formula, space group, case, functional, result, experiment
SnTi3, -, "thin film exposing the (110) face, about 10 Å thick", DFT-PBEsol, lattice constant a 4.692 Å; lattice constant b 5.921 Å; mean distance to the nearest neighbour 2.700 Å; height between the outermost atoms 8.540 Å, -
ZnCd5MgTe7, "R3m, no. 160", -, DFT (r2SCAN), lattice constant a 4.580 Å; lattice constant c 78.74 Å, -
ordered Ta0.625Nb0.375C, "R-3m, no. 166", "O atom occupying a C lattice site (O_C) (site 1 of 4), 4.17% O", DFT (r2SCAN), lattice constant a 3.165 Å; lattice constant c 62.01 Å; mean distance from the doped site to its 6 nearest neighbours 2.398 Å; change in volume per atom 0.348 %, -
Mg3CdZn4O8, P3m1, -, DFT (r2SCAN), lattice constant a 3.279 Å; lattice constant c 21.16 Å, -
ordered InP0.6As0.4, "C2/m, no. 12", "Sn atom occupying a P lattice site (Sn_P) (site 2 of 2), 1 in 9", DFT-PBEsol, lattice constant a 6.788 Å; lattice constant b 3.935 Å; lattice constant c 16.42 Å; mean distance from the doped site to its 6 nearest neighbours 2.973 Å; change in volume per atom 2.270 %, -
NiCoFeMn, "I-4m2, no. 119", -, DFT-PBEsol, lattice constant a 3.461 Å; lattice constant c 6.918 Å, -
cubic Laves phase Co2Ti, -, "Au atom occupying a Co lattice site (Au_Co), 1 in 16", DFT-PBEsol, lattice constant a 6.623 Å; mean distance from the doped site to its 6 nearest neighbours 2.452 Å; change in volume per atom 3.235 %, -
Pt3CoTi4Si4, "Pm, no. 6", -, DFT (r2SCAN), lattice constant a 6.292 Å; lattice constant b 3.750 Å; lattice constant c 7.253 Å, -
NbAgSe3, "Cmcm, no. 63", -, DFT (r2SCAN), lattice constant a 3.545 Å; lattice constant b 14.69 Å; lattice constant c 8.221 Å; density 6.792 g/cm³; mean distance to the nearest neighbour 2.620 Å; mean distance from Se to its 3 nearest neighbours 2.672 Å, -
SnCsS3, -, "thin film exposing the (110) face, about 7 Å thick", DFT-PBEsol, lattice constant a 7.632 Å; lattice constant b 11.44 Å; mean distance to the nearest neighbour 2.537 Å; height between the outermost atoms 6.071 Å, -
Ca3Li4Si2N6, "C2/m, no. 12", -, DFT (r2SCAN), lattice constant a 5.775 Å; lattice constant b 9.679 Å; lattice constant c 5.958 Å, "a = 5.787 Å (single crystal, 295 K, single-crystal X-ray diffraction, on the paper's own axes)"
AlLuO3, "Imma, no. 74", "Si atom occupying an Al lattice site (Si_Al), 1 in 8", DFT (r2SCAN), lattice constant a 5.179 Å; lattice constant b 7.293 Å; lattice constant c 5.204 Å; mean distance from the doped site to its 6 nearest neighbours 1.798 Å; change in volume per atom -0.922 %, -
PdSrF6, "R-3m, no. 166", -, DFT-PBEsol, lattice constant a 7.250 Å; lattice constant c 6.881 Å, -
D03 GaFe3, -, -, DFT (r2SCAN), lattice constant a 5.794 Å, a = 5.812 Å
ordered Zr0.5Ti1.5N, "Amm2, no. 38", -, DFT (r2SCAN), lattice constant a 3.096 Å; lattice constant b 7.000 Å; lattice constant c 7.329 Å, -
CuScBaTe3, "Cmcm, no. 63", "La atom occupying a Ba lattice site (La_Ba), 1 in 6", DFT (r2SCAN), lattice constant a 4.331 Å; lattice constant b 14.62 Å; lattice constant c 11.02 Å; mean distance from the doped site to its 10 nearest neighbours 3.538 Å; change in volume per atom -1.829 %, -